First-principles data

With HSE06, we obtain for cubic K2TeBr6 (Fm-3m) a calculated band gap of 2.37 eV. In experiments on K2TeBr6 (P21/c), the optical gap is 2.17 eV (optical).

With r²SCAN+rVV10, we obtain for TaS2BrCl (P-1, No. 2) a hole density of states mass of 4.4 m_e, an effective density of valence states at 300 K of 2.3e+20 per cm³ and a distance to the next valence band of 1.06 eV.

With r2SCAN, we obtain for CaNiSn intermetallic (Pnma, No. 62) a nearest neighbours (Ni–Sn) of 2.62 Å and a nearest neighbours (Ca–Ni) of 3.03 Å.

Calculations on lithium thallium tin bromide (LiTl2SnBr5) (Cmc2_1, No. 36) with r²SCAN+rVV10 yield an electron density of states mass of 0.53 m_e, an effective density of conduction states at 300 K of 9.6e+18 per cm³, a distance to the next conduction band of 0.47 eV, a hole mass of 1.1 m_e, a hole density of states mass of 1.3 m_e and an effective density of valence states at 300 K of 3.6e+19 per cm³.

Calculations on HfZr3Cu2 intermetallic (P4/mmm, No. 123) with r2SCAN yield a site moments (Cu) of 0.06 μB.

Calculations on Hf3Ni4Ge4 (Immm) with r2SCAN yield a volume of 14.7 Å³/atom.

Calculations on Rb2MgHg2Se4 (C2/m) with r²SCAN+rVV10 yield an energy above hull of 52 meV/atom, a cohesive energy of 2.67 eV/atom, a density of 5.90 g/cm³ and a formation energy with spin-orbit coupling of -0.928 eV/atom.

Calculations on SnNb2O6 (C2/c) with r2SCAN yield a mean Bader charge (Sn) of 1.52 e, a mean Bader charge (Nb) of 2.87 e and a mean Bader charge (O) of -1.21 e.

With r2SCAN, we obtain for Ag3CuSb3Se8 (R-3m, No. 166) a field gradient Vzz (Ag) of 0.96 ×10²¹ V/m², a field gradient's asymmetry (Ag) of 0.38, a field gradient Vzz (Cu) of -0.79 ×10²¹ V/m², a field gradient's asymmetry (Cu) of 0.00, a quadrupole coupling size (Cu) of 4.21 MHz and a highest NQR line (Cu) of 2.11 MHz.

Calculations on nickel manganese germanide (Ni2MnGe) (P4/mmm, No. 123) with r2SCAN yield an electrons per atom (filled shells, Ge 4p) of 3.2 and a band centre from the Fermi level (filled shells, Ge 4p) of -4.77 eV.

With r2SCAN, we obtain for Hf3Ru2 intermetallic (P4/mmm, No. 123) a reflectance (450 nm) of 47 %, a reflectance (550 nm) of 52 %, a reflectance (633 nm) of 51 % and a reflectance (650 nm) of 52 %.

Calculations on Pd2PtZn6 intermetallic (C2/c, No. 15) with r2SCAN yield a mean Bader charge (Pd) of -0.59 e, a mean Bader charge (Pt) of -0.98 e and a mean Bader charge (Zn) of 0.36 e.